Au$_{5}$Ni$_{3}$ (P4mm, tetragonal)
functional: EAM (force field)
elastic constant C44: 58.29 GPa

AgNiCu2 (R-3m)
functional: EAM (force field)
elastic constant C44: 27.21 GPa
Poisson's ratio (Hill average): 0.382
longitudinal speed of sound in a polycrystal: 4.108 km/s
transverse speed of sound in a polycrystal: 1.794 km/s
elastic Debye temperature: 254.2 K

W$_{2}$Ta (I4/mmm, tetragonal)
functional: PET-OMAD-S (machine-learned potential)
elastic constant C44: 99.23 GPa
Poisson's ratio (Hill average): 0.332
longitudinal speed of sound in a polycrystal: 4.497 km/s
transverse speed of sound in a polycrystal: 2.254 km/s
elastic Debye temperature: 296.9 K

GaCd$_{4}$Ni$_{5}$ (P4/m, tetragonal)
functional: PET-OMat-S (machine-learned potential)
elastic constant C44: 60.62 GPa

hexagonal ZnTe (P6$_{3}$mc, hexagonal)
functional: DFT-LDA
elastic constant C44: 21.50 GPa
Poisson's ratio (Hill average): 0.296
longitudinal speed of sound in a polycrystal: 3.897 km/s
transverse speed of sound in a polycrystal: 2.096 km/s
elastic Debye temperature: 233.1 K
measured: ZnTe (F-43m): Poisson's ratio = 0.31, longitudinal speed of sound = 3.8 km/s (298 K), Debye temperature = 222 K

HfTa2NbC4 (R3m)
functional: MACE-MPA-0 (machine-learned potential)
elastic constant C44: 232.8 GPa
Poisson's ratio (Hill average): 0.246
longitudinal speed of sound in a polycrystal: 7.129 km/s
transverse speed of sound in a polycrystal: 4.138 km/s
elastic Debye temperature: 605.4 K

TiN (Fm-3m, cubic), using the HfN cell parameters
functional: DFT (PBEsol)
elastic constant C44: 135.3 GPa
Poisson's ratio (Hill average): 0.145
longitudinal speed of sound in a polycrystal: 7.522 km/s
transverse speed of sound in a polycrystal: 4.846 km/s
elastic Debye temperature: 705.5 K
measured: unstrained TiN (Fm-3m): Poisson's ratio = 0.22, longitudinal speed of sound = 9.4 km/s (Brillouin scattering), transverse speed of sound = 5.72 km/s (Brillouin scattering); unstrained TiN (cubic, Fm-3m): C44 = 163 GPa; unstrained TiN (rock-salt (B1), Fm-3m): Debye temperature = 636 K

HfTa2WC4 (R3m)
functional: PET-MAD-S 1.6 (machine-learned potential)
elastic constant C44: 205.4 GPa
Poisson's ratio (Hill average): 0.261
longitudinal speed of sound in a polycrystal: 5.671 km/s
transverse speed of sound in a polycrystal: 3.226 km/s
elastic Debye temperature: 477.4 K

FePtSi4 (R-3m)
functional: PET-OMat-S (machine-learned potential)
elastic constant C44: 55.97 GPa

NiCo$_{3}$Fe$_{4}$ (P4/mmm, tetragonal)
functional: PET-OMat-S (machine-learned potential)
elastic constant C44: 110.9 GPa

LaCaNaI$_{6}$ (P312, trigonal)
functional: PET-MAD-S 1.6 (machine-learned potential)
elastic constant C44: 11.95 GPa

Fe (Fm-3m, cubic)
functional: optB88-vdW
remark: doubtful
elastic constant C44: 240.6 GPa
Poisson's ratio (Hill average): 0.249
longitudinal speed of sound in a polycrystal: 7.582 km/s
transverse speed of sound in a polycrystal: 4.382 km/s
elastic Debye temperature: 666.9 K
measured: Fe (Im-3m): Poisson's ratio = 0.29 (Armco iron), longitudinal speed of sound = 5950 m/s (298 K, electrolytic iron), transverse speed of sound = 3.24 km/s (polycrystal, 295 K), Debye temperature = 467 K (bulk Fe, approximate value)